Computed values

Calculations on Y2Ru2O7 in Fd-3m with MACE-MPA-0 (machine-learned potential) yield a mean atomic volume of 12.3 Å3/atom.

With PET-OMat-S (machine-learned potential), we obtain for LaNiRuSn2 in P4/nmm a mean atomic volume of 21.3 Å3/atom.

Calculations on CdHgMn2S4 in I-42m with r2SCAN meta-GGA yield a mean atomic volume of 23.9 Å3/atom.

With SevenNet-0 (machine-learned potential), we obtain for Zr4NbC3N2 in R-3m a C44 of 142.3 GPa, a Poisson's ratio (Voigt–Reuss–Hill average) of 0.292, a polycrystalline P-wave velocity of 7.825 km/s, a vt (polycrystal) of 4.238 km/s and a Debye temperature (elastic) of 607.5 K.

With r2SCAN meta-GGA, we obtain for Ba2CaNbS6 in C2/m (under an applied pressure of 2 GPa) a maximum first-shell S–neighbour separation r_max of 2.702 angstrom and a volumetric change of -3.560 %.

With DFT-LDA, we obtain for Ta2CoCu in I4/mmm a calculated bandgap energy of 0.00 eV.

Calculations on Ti5Pb3 in P6_3/mcm (-1.2% axial strain in the [0001] direction) with PET-OMat-S (machine-learned potential) yield a mean atomic volume of 20.1 Å3/atom.

With HSE06 hybrid DFT, we obtain for LiBC4N4 in P-43m a Poisson's ratio (Voigt–Reuss–Hill average) of 0.390, a polycrystalline P-wave velocity of 5.574 km/s, a vt (polycrystal) of 2.366 km/s and a Debye temperature (elastic) of 311.7 K.

With MS0, we obtain for Zr3NO in R-3 a mean atomic volume of 14.4 Å3/atom.

Calculations on C11b NbSi2 (under +2.25% shear between [100] and [001]) with HSE06 hybrid DFT yield a DOS within ~0.2 eV of EF of 0.238 states/eV per atom and an avg. Fermi velocity vF of 8.748 10⁵ m/s.

Calculations on HgCN2 in P2_1/c (under an applied pressure of 8 GPa) with r2SCAN+rVV10 yield a mean atomic volume of 12.8 Å3/atom. Measurements on HgCN2 (P21/c) at ambient pressure find a volume of 15.25 Å³/atom (diffraction).

Calculations on MgPt4Zn3 in I4/mmm with DFT (PBEsol) yield a lowest optical phonon frequency at Γ (imaginary shown as negative) of 77.77 cm⁻¹.

Calculations on Hf7Rh6 in R-3m with MACE-MPA-0 (machine-learned potential) yield a lowest optical phonon frequency at Γ (imaginary shown as negative) of 41.84 cm⁻¹.

Calculations on HfTi3Si2C6 in P3m1 with MACE-MPA-0 (machine-learned potential) yield a B0 of 149 GPa.

Calculations on C4H5F3O3 in P-1 (at 1.5 GPa) with rMS-RPBEl yield a calculated bandgap energy of 5.38 eV.

With PET-OMAD-S (machine-learned potential), we obtain for Na3BiSe4 in Cmmm a B0 of 29 GPa.